OZr3 (P6_322, no. 182), +1.5% biaxial (10-10) strain at constant perpendicular cell length by DFT (PBEsol) => ΔE vs. the undeformed cell 7.309 meV per atom, mean in-plane normal stress in the tension-positive convention 4.556 GPa
AsBr6Cs2Cu (Fm-3m, no. 225) by DFT (PBEsol) (remark: doubtful: the gap is so narrow that the bands may be inverted) => conduction-band effective mass 0.24 m_e
B2NP, atomically thin sheet, in-plane ε_xx = ε_yy = +3% by r2SCAN meta-GGA => ΔE vs. the undeformed cell 47.59 meV per atom, mean normal membrane stress (tension positive) 6.551 N/m
Sn2PtS5Se (P3m1) by PET-OMat-S+D3(BJ) (machine-learned potential) => atomic volume 21.1 Å³ per atom
MoN2Ti (Pmm2, no. 25) by DFT (PBEsol) => lowest zone-centre optic mode frequency (negative when imaginary) 258.7 1/cm
MoS4W (P-3m1, no. 164), +1% biaxial (0001) strain at constant perpendicular cell length by PBE+D3(BJ) => lowest zone-centre optic mode frequency (negative when imaginary) 21.02 1/cm, mean electronic dielectric constant ε_∞ 12.26, polarization-averaged long-wavelength refractive index 3.501
V2SnGe (Pmmm) by DFT (PBEsol) => longest V bond length in the first coordination shell 3.047 Å
wurtzite HgTe (P6_3mc, no. 186) by DFT (PBE) => lowest zone-centre optic mode frequency (negative when imaginary) 19.96 1/cm
Co3Fe4Mn (Pm, no. 6), ε_[001] = -1.5%, uniaxial by MEAM (force field) => ΔE vs. the undeformed cell 0.629 meV per atom, axial stress under uniaxial loading (tensile positive) -2.112 GPa
InGaP2 (P3m1), +2% uniaxial strain along [0001] by HSE06@PBE => calculated E_g 1.37 eV; vs measured: unstrained InGaP2 (alloy, F-43m): band gap = 1.9 eV (295 K)
Al3B5N8 (Imm2) by DFT-LDA => atomic volume 9.5 Å³ per atom
WMo2GeSi5 (Cm) by DFT (PBEsol) => density of electronic states g(E) within roughly 0.2 eV on either side of the Fermi level 0.097 states/eV per atom
O6Pb2TiZr (P4mm, no. 99) by HSEsol => calculated E_g 3.63 eV
Sn7Ge (P-43m), -1.5% biaxial strain in the (110) plane by r2SCAN meta-GGA => density of electronic states g(E) within roughly 0.2 eV on either side of the Fermi level 0.054 states/eV per atom
GeNi2SiZr2 (Pmn2_1, no. 31) by DFT (PBE) (remark: doubtful: the average over energy may be far from the value at the Fermi level itself, and can even change the other way) => density of electronic states g(E) within roughly 0.4 eV on either side of the Fermi level 0.470 states/eV per atom
Ga3InP4 (R3m, no. 160), (0001) plane strained biaxially by +3% by GFN1-xTB (tight binding) => atomic volume 24.2 Å³ per atom
CdZn2O3 (Cm), +1.2% biaxial strain in the (001) plane by DFT (PBEsol) => longest O bond length in the first coordination shell 2.183 Å, strain along the (001) plane normal -1.131 %
SnGeSi2O8 (C2), -2.4% biaxial strain in the (100) plane by DFT (PBE) => ΔE vs. the undeformed cell 2.984 meV per atom, mean in-plane normal stress in the tension-positive convention -0.949 GPa
PbSSeSn (Pm, no. 6), -3% biaxial (001) strain at constant perpendicular cell length by GW (G₀W₀@PBE) => calculated lowest direct bandgap 0.799 eV
C4Nb3Ta (C2/m, no. 12), pressure: 3 GPa by revTPSS => density of electronic states g(E) within roughly 0.2 eV on either side of the Fermi level 0.355 states/eV per atom
BiO4Sb (Cmmm, no. 65), pressure: 8 GPa by DFT (PBE) => lowest zone-centre optic mode frequency (negative when imaginary) -44.17 1/cm
CaNb2O6 (P42/mnm), -3.6% biaxial strain in the (001) plane, other dimensions held by PET-OMAD-S (machine-learned potential) => ΔE vs. the undeformed cell 40.79 meV per atom, mean in-plane normal stress in the tension-positive convention -15.73 GPa
AgBaGaF6 (P312) by PET-MAD-S 1.6 (machine-learned potential) => lowest zone-centre optic mode frequency (negative when imaginary) -34.12 1/cm
BInN4Sc2 (Cm, no. 8), +1.5% biaxial (010) strain at constant perpendicular cell length by DFT (PBEsol) (remark: doubtful) => hole effective mass (harmonic mean over directions) 0.298 m_e
WTeO6 (R-3), +2% biaxial strain in the (0001) plane by DFT (PBE) => calculated lowest direct bandgap 1.932 eV
C4GePb2Si3 (P3m1, no. 156), (0001) plane strained biaxially by +1.5% by rev-vdW-DF2 => density of electronic states g(E) within roughly 0.2 eV on either side of the Fermi level 0.164 states/eV per atom, ΔE vs. the undeformed cell 6.680 meV per atom, mean in-plane normal stress in the tension-positive convention 4.641 GPa
zinc-blende FeO by DFT (PBEsol) (remark: not the ground state) => density of electronic states g(E) within roughly 0.2 eV on either side of the Fermi level 0.928 states/eV per atom, average Fermi velocity 1.642 10⁵ m/s, near-E_F spin polarization -91.80 %, max. atomic spin moment m_s 3.579 μB; vs measured: FeO (Fm-3m): ordered moment = 4.03 μB (for Fe, for the composition Fe₀.₉₉O, at 8 K, by neutron diffraction, on a powder)
alpha-SeSn, uniaxial [010] strain of +2.25%, laterally clamped by PBE0@PBE (remark: doubtful: the k-points may have missed a band edge, or a crossing of bands) => calculated E_g 1.81 eV; vs measured: unstrained SeSn (orthorhombic GeS type, Pnma): band gap = 0.9 eV
O5SiW (I4mm, no. 107) by DFT-LDA (remark: doubtful: it includes the strain energy of another functional's geometry) => formation energy -2.50 eV atom⁻¹
As2GaIn (P3m1, no. 156), (10-10) plane strained biaxially by -2% by PET-OMat-S (machine-learned potential) => ΔE vs. the undeformed cell 7.004 meV per atom, mean in-plane normal stress in the tension-positive convention -2.192 GPa
Al2GaN3 (I4/mmm) by DFT (PBEsol) => conduction-band effective mass 0.46 m_e
BaFH (F-43m, no. 216) by LAK => conduction-band effective mass 1.45 m_e